First-principles data

* Zr₃AlSe in Cmcm, using the Zr₃AlS cell parameters: PET-OMAD-S (machine-learned potential) (remark: doubtful: it relaxed to a cell whose proportions differ from the given one's by over 8%) B0 127 GPa
* Gd₂Sc₂O in P4/mmm, P = 8 GPa: DFT (r2SCAN) D(E) averaged from about 0.2 eV below to about 0.2 eV above EF 0.862 states/eV per atom, degree of spin polarisation around EF -13.62 %, maximum atom-resolved spin moment 6.894 Bohr magnetons
* FrK2Ag3Sb2 in R-3m, on the lattice of FrRb2Ag3Sb2: hybrid DFT (HSE06) theoretical minimum direct band gap 1.718 eV
* Cd₅MgSe₄Te₂ in P3m1, -0.8% [11-20] uniaxial strain: hybrid DFT (HSE06) average lateral strain 0.269 %
* ZrNbC in P-3m1, P = 2.5 GPa: DFT (r2SCAN) lattice parameter a 3.203 angstrom, c lattice constant 20.78 angstrom, mass density 7.056 g/cm³, average nearest-neighbour interatomic distance 2.235 angstrom, shortest C–neighbor distance in the first coordination shell 2.194 angstrom, distance from C to its farthest first-shell neighbor 2.299 angstrom
* Co2N in Pbcn: r2SCAN-L volume per atom 9 Å3/atom [measured: Co2N (Pnnm): volume 9.52 Å³/atom (diffraction)]
* cubic perovskite AgNiF₃ in Pm-3m: PBEsol+U volume per atom 12 Å3/atom
* MoFeIr₂ in P4/mmm, +2.4% [001] uniaxial strain: hybrid DFT (HSE06) volume per atom 13 Å3/atom
* BaSr₂Ti₃O₉ in P4/mmm, (100) in-plane biaxial strain of +1%: DFT (r2SCAN) elastic strain energy 2.493 meV per atom, average in-plane normal stress (+ tensile, − compressive) 3.539 GPa
* Cd₆SSe₂Te₃ in Pmm2: DFT (r2SCAN) volume per atom 31 Å3/atom
* IrAgZnGa in F-43m, on the lattice of IrRhZnGa: SCAN+rVV10 D(E) averaged from about 0.2 eV below to about 0.2 eV above EF 0.319 states/eV per atom, average Fermi velocity 9.300 10⁵ m/s
* LiFe₃C in Pm-3m: SevenNet-l3i5 (machine-learned potential) shear modulus (VRH average) 18.13 GPa, modulus of elasticity (Hill average) 52.18 GPa, elastic stiffness coefficient c11 159.1 GPa, elastic stiffness coefficient c12 134.1 GPa, elastic stiffness coefficient c44 23.30 GPa, νH 0.439